Computed values

1. YHfCoNi in Pmc21: DFT (PBE) volume 17.8 Å³ per atom
2. trigonal InAl$_{3}$N$_{4}$ in P3m1: MACE-MPA-0 (machine-learned potential) volume 11.9 Å³ per atom
3. NaAgBr2 in P3m1, on the lattice of NaAgCl2: DFT (PBE) electron effective mass 0.27 electron masses
4. trigonal InGa$_{5}$As$_{5}$Sb in P3m1: SevenNet-l3i5 (machine-learned potential) volume 25.8 Å³ per atom
5. tetragonal Sr$_{5}$Zn$_{4}$Al in P4/mmm: DFT (PBEsol) lowest optical phonon at the zone centre (negative if imaginary) 41.68 cm⁻¹
6. AlP in P63mc, at 10 GPa: DFT (PBE) lowest optical phonon at the zone centre (negative if imaginary) 83.70 cm⁻¹, mean electronic relative permittivity 8.154; vs measured: AlP (F-43m) at ambient pressure: electronic permittivity = 7.54
7. trigonal Te in P3221, +3.6% uniaxial strain along [0001]: r²SCAN+rVV10 (remark: without LO-TO splitting) highest zone-center phonon 131 cm⁻¹; vs measured: unstrained Te (hexagonal (trigonal) tellurium, P3121): highest zone-centre phonon = 141.1 cm⁻¹ (Raman)
8. orthorhombic Sc$_{3}$InN$_{4}$ in Cmmm: MACE-MPA-0+D3(BJ) (machine-learned potential) volume 11.5 Å³ per atom